DFT results

[r²SCAN+rVV10] WMo3S2Se6 (P3m1): unit cell dimension a = 3.274 Å, length of lattice vector c = 25.90 Å, ρ = 6.971 g/cm3, average nearest-neighbor distance = 2.491 Å
[r2SCAN meta-GGA] CdAl4SbAs3Se (Pm), +0.75% biaxial strain in the (100) plane: calculated band-gap energy = 1.27 eV
[DFT (PBEsol)] SrTa2As2O11 (Cm): electron effective mass = 0.76 m_e
[WC] Mg3Hg2STe4 (R3m), +3% uniaxial strain along [1-100], other dimensions held: calculated minimum direct band gap = 0.436 eV
[DFT (PBEsol)] FePt3Ni2 (P-1), P-1 order: calculated band-gap energy = 0.00 eV
[HSE06+D3(BJ)] In4S2Se3Te (Pm), external pressure of 1.5 GPa: calculated band-gap energy = 0.48 eV
[DFT (PBEsol)] Mn2Zn5Ga (Pbam): volume = 13.1 Å³ per atom
[DFT (PBEsol)] delta-Al3Ni2: near-Fermi-level density of states (DOS, window half-width ≈ 0.2 eV) = 0.263 states/eV per atom
[r²SCAN+rVV10] Zr2TiS2Se4 (P-3m1) (remark: doubtful: the gap is so narrow that the bands may be crossed or inverted): calculated minimum direct band gap = 0.057 eV
[SOGGA] TlCuSnTe3 (P21/m): ΔE_f = -0.13 eV per atom
[HSE06+D3(BJ)] C16H8F2N2O2 (P21/c): calculated band-gap energy = 1.59 eV [expt.: C16H8F2N2O2 (P21/c): optical gap 1.66 eV (film, 20 nm, UV-vis absorption)]
[DFT (PBEsol)] HgSnBi2 (Pmmn): ΔE_f = 0.03 eV per atom
[rMGGAC] CrPtGa (P3m1): near-Fermi-level density of states (DOS, window half-width ≈ 0.2 eV) = 0.363 states/eV per atom, spin polarization around the Fermi energy = 38.13 %, maximum local spin moment = 3.806 μ_B
[HSE06 hybrid DFT] Ca2In (P-62m): calculated band-gap energy = 0.00 eV
[rigid-ion Morse (force field)] magnesium aluminate spinel (Fd-3m), -1% (110) biaxial strain: ΔE vs. the undeformed cell = 2.164 meV atom⁻¹, average in-plane normal stress (+ tensile, − compressive) = -3.693 GPa
[r2SCAN meta-GGA] CdHg3Zn4Se8 (P3m1): ρ = 6.436 g/cm3, average nearest-neighbor distance = 2.524 Å, unit cell dimension a = 4.167 Å, length of lattice vector c = 27.58 Å, average distance from the Se site to its 4 nearest neighbors = 2.567 Å
[HSE06+D3(BJ)] C5H8Cl8V2O5 (P21/c), in the C5H8Cl8Nb2O5 lattice: calculated minimum direct band gap = 2.160 eV
[r2SCAN meta-GGA] AlCo (Pnma): near-Fermi-level density of states (DOS, window half-width ≈ 0.2 eV) = 0.852 states/eV per atom
[r2SCAN meta-GGA] Mo5Ni4 (I4/mmm), [110] axis strained uniaxially by +1%: near-Fermi-level density of states (DOS, window half-width ≈ 0.2 eV) = 0.893 states/eV per atom, ΔE vs. the undeformed cell = 0.677 meV atom⁻¹, stress along the uniaxial loading direction (positive for tension) = 1.474 GPa
[r2SCAN meta-GGA] CsTcF6 (R-3m), -1.5% (0001) biaxial strain (remark: doubtful: the average over energy may be far from the value at the Fermi level itself, and can even change the other way): near-Fermi-level density of states (DOS, window half-width ≈ 0.2 eV) = 1.905 states/eV per atom
[DFT (PBEsol)] VCo4Ga3 (Cmcm), external pressure of 10 GPa: distance from V to its farthest first-shell neighbor = 2.442 Å, relative volume variation = -4.237 %
[DFT (PBEsol)] Pb2Te2Se (Cmcm): near-Fermi-level density of states (DOS, window half-width ≈ 0.2 eV) = 0.586 states/eV per atom
[DFT (PBEsol)] MnSi (manganese monosilicide) (Pm-3m): bulk modulus B_0 = 248 GPa [expt.: MnSi (P213): bulk modulus 164 GPa]
[HISS] CsMnBr3 (cesium manganese bromide) (P63/mmc), -1% (0001) biaxial strain (remark: not the ground state): magnetic moment per atom = 1.00 μB/atom
[SevenNet-l3i5 (machine-learned potential)] PtMg7 (Fm-3m): ΔE_f = -0.16 eV per atom
[MACE-MPA-0 (machine-learned potential)] MnFeNi6 (P4/mmm): stiffness matrix element C44 = 130.3 GPa, Poisson's ratio from the Hill-averaged bulk and shear moduli = 0.282, isotropic aggregate V_P = 6.286 km/s, isotropic aggregate V_S = 3.466 km/s, Debye characteristic temperature from elastic data = 512.4 K
[DFT (PBEsol)] ScCo2C (P6222), +2.4% uniaxial strain along [1-100]: volume = 11.2 Å³ per atom
[r2SCAN meta-GGA] PdAl2 (Fm-3m), -0.5% (110) biaxial strain: ρ = 5.202 g/cm3, average nearest-neighbor distance = 2.549 Å, minimum distance from Pd to its nearest neighbors = 2.549 Å, distance from Pd to its farthest first-shell neighbor = 2.556 Å, out-of-plane strain normal to (110) = 0.591 %
[HSE12] Cs2FeBrF6 (I4/mmm), +2.4% uniaxial strain along [110], other dimensions held: magnetic moment per atom = 0.50 μB/atom
[SCAN+rVV10] InAsS4 (I-4): volume = 25.2 Å³ per atom
[optB88-vdW] RbAlSe2O8 (P-3m1), external pressure of 12 GPa (remark: doubtful): hole conductivity effective mass (directional harmonic mean) = 2.457 m_e
[HSE06 hybrid DFT] CuAu-ordered copper indium sulfide, -0.8% (001) biaxial strain: volume = 21.3 Å³ per atom [expt.: unstrained CuInS2 (I-42d): volume 21.22 Å³/atom (diffraction)]